{"formula": "Hg2RhTaO6", "sg": "R32", "xc": "r2SCAN", "net magnetization [Bohr magnetons per atom]": 0.00}
{"formula": "Be3F4O", "sg": "P2/m", "xc": "HSE06", "theoretical E_gap [eV]": 10.11}
{"formula": "In2Se2Te2Zn", "sg": "C2", "xc": "r2SCAN", "net magnetization [Bohr magnetons per atom]": 0.00}
{"formula": "ReMnAl4", "sg": "P6422", "xc": "r2SCAN", "formation enthalpy [eV per atom]": -0.28}
{"formula": "Tm3AuO", "sg": "Pm-3m", "xc": "PBE", "remark": "4f moments left out", "net magnetization [Bohr magnetons per atom]": 0.00}
{"formula": "barium cobalt sulfide (BaCoS2)", "sg": "Cmcm", "xc": "HSE06", "mean atomic volume [A^3/atom]": 24.4, "expt.": "BaCoS2 (Cmme): volume = 23.37 Å³/atom (diffraction)"}
{"formula": "cesium manganese arsenide (CsMn2As2)", "sg": "I4/mmm", "xc": "r2SCAN", "ρ [g/cc]": 4.91, "cohesive energy [eV per atom]": 3.20, "DOS at EF [per eV per atom]": 0.646}
{"formula": "PSi", "sg": "R-3m", "xc": "r²SCAN+rVV10", "formation enthalpy [eV per atom]": -0.17, "expt.": "PSi (Cmc21): formation enthalpy = -61.9 kJ/mol (298 K)"}
{"formula": "rubidium potassium manganese oxide (Rb2KMnO4)", "sg": "Imm2", "xc": "r²SCAN+U", "theoretical smallest direct band-gap energy Eg,dir [eV]": 2.22}
{"formula": "GeTe", "sg": "Pnma", "xc": "HSE06", "theoretical smallest direct band-gap energy Eg,dir [eV]": 0.82}
{"formula": "titanium oxide (Ti6O11)", "sg": "Pm", "xc": "r²SCAN+U", "ρ [g/cc]": 3.80, "decomposition energy (negative if stable) [meV atom⁻¹]": 75, "DOS at EF [per eV per atom]": 0.07}
{"formula": "sodium vanadium oxide (NaV2O4)", "sg": "P2/c", "xc": "r²SCAN+rVV10", "rigidity modulus [GPa]": 31, "Young's modulus E [GPa]": 83}
{"formula": "Lu2Fe3Co intermetallic", "sg": "P6_3/mmc", "xc": "r2SCAN", "net magnetization [Bohr magnetons per atom]": 1.19}
{"formula": "AgNbO3", "sg": "Pm-3m", "xc": "r²SCANh", "mean atomic volume [A^3/atom]": 12.3, "expt.": "AgNbO3 (Pbcm): volume = 12.15 Å³/atom (292 K, diffraction)"}
{"formula": "rubidium thallium molybdenum iodide (Rb2Tl3Mo2I11)", "sg": "Cm", "xc": "r2SCAN", "mean atomic volume [A^3/atom]": 42.3}
{"formula": "copper niobium iodide (CuNbI6)", "sg": "P2/m", "case": "anion: I", "xc": "r²SCAN+rVV10", "hydrolysis reaction energy ΔE for HI generation [eV per H₂O]": 0.22}